Calculated properties

With G0W0+BSE, we obtain for delta-tripotassium hexafluoroaluminate (+2% biaxial (001) strain at constant perpendicular cell length) a binding energy of the lowest direct exciton of 1.778 eV and a refractive index at 589 nm with excitons of 1.377. Experimentally, unstrained K3AlF6 (I41/a) has a refractive index of 1.377 (at 589 nm).
With DFT-PBEsol, we obtain for Zr3ReAl3Si2 in P-62m (+3% uniaxial strain along [0001]) a volume of 17 Å³/atom.
With DFT-PBEsol, we obtain for RuLuBa₂O₆ in P4/mmm (fixed Sr₂LuRuO₆ cell) (remark: doubtful) a spin polarisation near the Fermi level of 40.30 %.
With DFT-r2SCAN, we obtain for Ni₈IrCoNb₂ in P4̄m2 (-1.6% uniaxial deformation along [100]) a density of states within about 0.4 eV of the Fermi level of 0.740 states/eV per atom, a spin polarisation near the Fermi level of -22.56 % and a largest spin moment on one atom of 1.814 μB.
Calculations on MgAuY₂ in Fm3̄m with DFT-PBEsol yield a bulk modulus of 68 GPa.
Calculations on Mg3RuPd2InPb2 in Amm2 with DFT-r2SCAN yield a bulk modulus of 87 GPa.
Calculations on Zn₂Pb₄S₃Se₃ in C2/m with DFT-HSE06 yield a calculated band gap of 0.7 eV.
With DFT-HSE06, we obtain for rock-salt zinc(II) oxide (-0.75% uniaxial deformation along [001]) a volume of 10 Å³/atom. Experimentally, unstrained ZnO (P63mc) has a volume of 11.90 Å³/atom (293 K, diffraction).
With DFT-r2SCAN, we obtain for HFeOSe in Pm (-3% equibiaxial strain in (010)) a net moment of 0.1 μB/atom.
With SevenNet-0 (machine-learned potential), we obtain for Ca₂N₂S in C2/c (under an applied pressure of 2 GPa) (remark: doubtful) a volume of 17 Å³/atom.
With DFT-PBEsol, we obtain for GaNi₂Ru in P4/mmm a bulk modulus of 225 GPa.
Calculations on Cr3Ge in Pm-3n (+1% uniaxial strain along [111], other dimensions held) with AM05 yield a calculated band gap of 0.0 eV. In the lab, unstrained Cr3Ge (A15, Pm-3n) shows a band gap of 0 eV (a metal, no gap).
With DFT-r2SCAN, we obtain for CoNbTa₂Zr₂ in C2/m (+2% uniaxial deformation along [001]) a longest distance from Zr to its first shell of neighbours of 3.400 Å and a mean transverse strain of -0.637 %.
Calculations on Bi₂TeO₆ in Aea2 with PET-OMat-S (machine-learned potential) yield a lowest optical phonon at the zone centre (negative if imaginary) of -47.20 cm⁻¹.
Calculations on V7Sn in I4/mmm with DFT-HSE06 yield a bulk modulus of 196 GPa.
Calculations on HgPbSeTe in R3m with DFT-PBEsol yield a volume of 36 Å³/atom.
With DFT-PBEsol, we obtain for BiCu₂SbS₂Cl₄ in Amm2 a median energy of the optical transitions of 3.834 eV.
With HSE06+D3, we obtain for SO2 in Aea2 (+0.8% uniaxial strain along [100]) a lattice constant a of 6.148 Å, a lattice constant b of 5.939 Å, a density of 1.860 g/cm³, a mean distance to the nearest neighbour of 1.423 Å, a shortest distance from O to its first shell of neighbours of 1.423 Å and a longest distance from O to its first shell of neighbours of 1.423 Å. When SO2 (Aea2) is measured, a = 6.07, b = 5.94, c = 6.14 Å (143 K, diffraction, on the paper's own axes). When unstrained SO2 (phase not stated) is measured, the density is 1.9 g/cm³.
Calculations on AlIn₃GaN₅ in R3m with DFT-r2SCAN yield a calculated band gap of 0.4 eV.
Calculations on Al₃CoNb₂ in R3̄m with DFT-HSE06 yield a density of states within about 0.2 eV of the Fermi level of 0.512 states/eV per atom.
Calculations on C₄H₆Cl₁₀Ge₄ in P1̄ with r2SCAN+D3(BJ) yield a hole mass (harmonic mean over directions) of 1.776 m_e.
Calculations on Bi₂CuK₅ in R3̄m with DFT-HSE06 yield a mean electron mass of 0.14 m_e.
With DFT-PBEsol, we obtain for Cu8Ge in I4/mmm an energy of formation of 0.0 eV/atom.
With vdW-DF3-opt2, we obtain for Cu₃KRb₂Sb₂ in R3̄m a volume of 29 Å³/atom.